Si2GeSn in R3m, -1.5% uniaxial strain along [11-20] by CHGNet 0.3.0 (machine-learned potential) (remark: doubtful: it relaxed to a cell whose proportions differ from the given one's by over 8%) => volume 24 Å³ per atom
ordered Hf0.5Ti0.5N in C2, #5 by PBEsol => calculated band-gap energy 0.0 eV
Mo1 O6 V3 in R3, #146 by SCAN => N(E) within ~0.2 eV of E_F 0.614 states/eV per atom, spin polarisation near the Fermi level 39.79 %, highest spin magnetic moment among all atomic sites 1.786 μB
Au in Fm-3m by PBE => N(E) within ~0.2 eV of E_F 0.285 states/eV per atom, mean Fermi velocity ⟨v_F⟩ 13.68 10⁵ m/s, G_Hill 20.59 GPa, Young's modulus (Voigt–Reuss–Hill average) 58.66 GPa, single-crystal elastic constant C11 142.1 GPa, single-crystal elastic constant C12 123.7 GPa [experimental value: shear modulus 27 GPa (approximate value), Young's modulus 79 GPa (annealed), C11 186 GPa (fcc), C12 169.7 GPa (single crystal, 0 K)]
tetragonal SrHfO3 in I4/mcm, #140, (001) plane strained biaxially by -0.8% by PBE => electron effective mass 0.64 m₀
ordered Hg0.5Zn0.5Te in P-4m2, #115 by Stillinger-Weber (force field) => volume 31 Å³ per atom
ordered Ga0.5Al0.5P in P3m1, #156 by GFN1-xTB (tight binding) => softest optical mode frequency at q = 0 (negative if unstable) 63.24 cm^-1
ordered Sb2Se0.5Te2.5 in Cm, #8, at 2 GPa by HSEsol => calculated lowest direct band-gap energy E_dir 0.231 eV
C1 N1 Ta4 in P-3, #147 by PET-MAD-S 1.6 (machine-learned potential) => B_0 252 GPa
C1 Pt1 Si1 Sn1 in P3m1, #156, (0001) plane strained biaxially by +1.5% by rev-vdW-DF2 => calculated band-gap energy 0.0 eV
C4 Fe4 Gd1 in P42/n, #86 by PBE+U => magnetization M 0.5 μB/atom
anti-La2O3-type Mg3Sb2, (0001) plane strained biaxially by -1.5% by MACE-MPA-0+D3(BJ) (machine-learned potential) => strain energy E_s 3.225 meV atom⁻¹, ⟨σ_∥⟩ (tension positive) -1.376 GPa
B4 Co3 Ni5 in Amm2, #38 by PET-OMat-S (machine-learned potential) => B_0 257 GPa
NbMoN2 in Imm2, -1.5% biaxial strain in the (001) plane by PBEsol => N(E) within ~0.2 eV of E_F 0.357 states/eV per atom, strain energy E_s 12.04 meV atom⁻¹, ⟨σ_∥⟩ (tension positive) -12.55 GPa
Ge2 N2 O1 in Cmc21, #36 by PBEsol => volume 14 Å³ per atom [experimental value: volume 13.68 Å³/atom (diffraction)]
ordered MgS0.5Se0.5 in R-3m, #166 by WC => volume 19 Å³ per atom